Benchmark for C3H6ClN3O4 (Cmc21)

Volume. Calculations give 9.68 Å³/atom with r2SCAN+rVV10. In the lab it is 10.23 Å³/atom (293 K, diffraction).